First-principles data

compound, symmetry, system, theory, remark, result, experiment
ZrO2, "Pbca, No. 61", -, MACE-MPA-0 (machine-learned potential), -, B_0 161 GPa, bulk modulus 290 GPa (OI)
Al3InO6, R3, -, MACE-MPA-0 (machine-learned potential), -, formation energy per atom -2.8 eV per atom, -
In2SbAs, "P3m1, No. 156", -, DFT (PBE), without LO-TO splitting, ω_max(Γ) 195 1/cm, -
TiSiO4, P-421m, -, SevenNet-0 (machine-learned potential), -, cell volume per atom 9 A^3/atom, -
rutile-type SiO2, -, -, DFT (PBEsol), -, total energy with respect to the Imma structure 54.10 meV atom⁻¹, -
rock-salt HfN, -, -, RPBE, doubtful: it includes the strain energy of another functional's geometry, total energy with respect to the P63/mmc structure -21.08 meV atom⁻¹, -
1T-SnS2, -, uniaxial [11-20] strain of -1%, PBE+D3(BJ), -, calculated band-gap energy 1.2 eV, "unstrained SnS2 (P-3m1): band gap 2.28 eV (single crystal, XPS and inverse photoemission)"
K2NiF4-type SnSr2O4, "I4/mmm, No. 139", -0.75% biaxial strain parallel to (001), DFT (PBE), -, a-axis length 4.089 angstrom; lattice constant c 12.72 angstrom; mass density 5.591 g/cm3; ⟨d_NN⟩ 2.160 angstrom; shortest center-to-vertex distance in the O coordination polyhedron 2.044 angstrom; maximum first-shell O–neighbour separation r_max 2.091 angstrom, "unstrained SnSr2O4 (K2MgF4 type, I4/mmm): a = 4.037, c = 12.53 Å"
WTiO4, I-4m2, "+3% biaxial strain in the (001) plane, other dimensions held", DFT (r2SCAN), -, electronic DOS in a window of about ±0.2 eV centered on the Fermi energy 0.433 states/eV per atom; energy relative to the unstrained structure 39.54 meV atom⁻¹; mean in-plane stress σ_∥ (positive = tensile) 17.79 GPa, -
Ga6NP5, "C222, No. 21", "+2.4% (001) biaxial strain, out-of-plane dimension fixed", PW91, -, m_h* (harmonic average over directions) 0.160 m0, -
Sn4S5Se3, Cm, Cm order with 54% unlike pairs, DFT (LDA), -, formation energy per atom -0.4 eV per atom, -
MnP-type NiSi, Pnma, "+1.6% biaxial strain in the (001) plane, other dimensions held", DFT (PBEsol), -, electronic DOS in a window of about ±0.2 eV centered on the Fermi energy 0.266 states/eV per atom; mean in-plane stress σ_∥ (positive = tensile) 6.571 GPa, -
MoTi3Se4Te4, "P3m1, No. 156", keeping the W3MoSe4Te4 lattice, RPBE, -, calculated band-gap energy 0.0 eV, -
hexagonal MoP, -, -, DFT (PBEsol), -, mass density 7.471 g/cm3; ⟨d_NN⟩ 2.437 angstrom; a-axis length 3.206 angstrom; lattice constant c 3.170 angstrom; average nearest-neighbor distance at the 6-coordinate P site 2.437 angstrom, "density 7.34 g/cm³ (hexagonal, 298 K), a = 3.23 Å (hP2)"
Ga3AlSb2As2, P-4m2, -, SevenNet-l3i5 (machine-learned potential), -, formation energy per atom -0.2 eV per atom, -
Zr4Hf3C2N5, "I4mm, No. 107", -, DFT (PBEsol), -, a-axis length 3.223 angstrom; lattice constant c 31.99 angstrom; mass density 9.937 g/cm3; ⟨d_NN⟩ 2.259 angstrom; shortest center-to-vertex distance in the C coordination polyhedron 2.214 angstrom; maximum first-shell C–neighbour separation r_max 2.347 angstrom, -